Calculated properties

1. In5AlN3As3 [P3m1, No. 156]: DFT (r2SCAN) volume 20.5 Å³/atom
2. PbHgTe2 [C2/m, No. 12], -1.6% biaxial strain in the (010) plane: DFT (r2SCAN) longest distance from Te to its first shell of neighbours 3.363 Å, strain normal to the (010) plane 2.555 %
3. La8Pt2Se2TeS3 [C2/m]: DFT (r2SCAN) volume 28.2 Å³/atom
4. Mn7Pt [P4/mmm]: DFT (PBEsol) (remark: not the ground state; doubtful) density 10.54 g/cm³, mean distance to the nearest neighbour 2.473 Å, lattice constant a 3.600 Å, lattice constant c 7.050 Å, mean distance from the Mn site to its first shell of neighbours 2.610 Å
5. InGaAlAs3 [P3m1, No. 156]: DFT (r2SCAN) mean electron mass 0.06 m_e
6. PtAu5 [P-62m, No. 189]: DFT (r2SCAN) volume 17.2 Å³/atom
7. KTlZn2P2 [P-3m1]: SCAN hole mass (harmonic mean over directions) 0.218 m_e
8. Ta2MnPd9 [I4/mmm], -1.2% uniaxial strain along [100]: DFT (r2SCAN) (remark: not the ground state) volume 15.0 Å³/atom
9. Pb2HfO4 [I4/mmm, No. 139]: SevenNet-0 (machine-learned potential) energy of formation -2.09 eV/atom
10. ScZr8 [P6/mmm]: DFT (r2SCAN) lattice constant a 8.708 Å, lattice constant c 3.164 Å, density 6.192 g/cm³, mean distance to the nearest neighbour 2.963 Å
11. Hf3NbC2N2 [R-3m, No. 166]: DFT (PBEsol) energy of formation -1.44 eV/atom
12. L12 Cu3Ag [Pm-3m]: DFT (PBEsol) energy of formation 0.07 eV/atom
13. Ti4WCu3 [P4/mmm, No. 123], -3% biaxial strain in the (100) plane: DFT (r2SCAN) net moment 0.29 μB/atom
14. C16H8S3 [P212121, No. 19]: PBE0-1/3 calculated band gap 4.83 eV
15. Hf4SnS8Te2 [P3m1, No. 156]: r²SCAN+rVV10 elastic constant C33 35.51 GPa, elastic constant C44 8.10 GPa, Poisson's ratio (Hill average) 0.245
16. C5H5NS3 [P-1, No. 2]: DFT-LDA hole mass (harmonic mean over directions) 3.556 m_e
17. Mg2TaPt4Si3 [P-4m2, No. 115]: DFT (PBEsol) (remark: without LO-TO splitting) top optical phonon 472 cm-1
18. Zr4Si4Te2SeS [Aem2, No. 39]: MACE-MPA-0 (machine-learned potential) (remark: doubtful: it relaxed to a cell whose proportions differ from the given one's by over 8%) energy of formation -0.96 eV/atom
19. 1T-tantalum disulfide [P-3m1, No. 164]: optB88-vdW volume 19.6 Å³/atom; vs experimental value: TaS2 (Fmm2): volume = 35.06 Å³/atom (diffraction)
20. La4BiAs2Te [P2/m, No. 10]: HSE12 (remark: without LO-TO splitting) top optical phonon 165 cm-1
21. perovskite potassium zinc fluoride [Pm-3m, No. 221]: hybrid DFT (HSE06) calculated band gap 6.26 eV
22. TaIr3Al2 [P4/mmm, No. 123], at 10 GPa: TASK density of states within about 0.2 eV of the Fermi level 0.231 states/eV per atom
23. HgGeBi2 [I-42d, No. 122], +0.8% uniaxial strain along [110]: mBEEF calculated band gap 0.00 eV
24. SiF4 [C2/c], on the lattice of GeF4: MGGAC (remark: doubtful) hole mass (harmonic mean over directions) 7.044 m_e
25. Rn [Im-3m, No. 229], at 1.5 GPa: LDA+SOC calculated smallest direct gap 3.178 eV
26. Hf4Fe4Au2Rh2AlIn3 [Fmm2]: DFT (r2SCAN) density of states within about 0.4 eV of the Fermi level 0.735 states/eV per atom, spin polarisation near the Fermi level -32.34 %, largest spin moment on one atom 2.084 μB
27. SrBiFeSnO6 [R3, No. 146], on the lattice of SrBiFeTiO6: optB88-vdW+U largest spin moment on one atom 4.251 μB
28. GaIn3AlN5 [R3m, No. 160]: r²SCAN+D3(BJ)-ATM calculated smallest direct gap 0.458 eV
29. C7H13Cl2N [P212121, No. 19], at 1 GPa: r²SCAN+D3(BJ)-ATM calculated band gap 5.43 eV
30. RhPdBi [P4/nmm, No. 129]: DFT-LDA volume 17.9 Å³/atom
31. Sc3Al [Pm-3m]: hybrid DFT (HSE06) density of states within about 0.2 eV of the Fermi level 1.095 states/eV per atom, mean Fermi velocity 3.375 10⁵ m/s, shear modulus (Hill average) 44.27 GPa, Young's modulus (Hill average) 108.6 GPa, elastic constant C11 108.9 GPa, elastic constant C12 44.99 GPa
32. Ti4NbMo5 [P4/mmm, No. 123]: vdW-DF-C09 density of states within about 0.2 eV of the Fermi level 1.486 states/eV per atom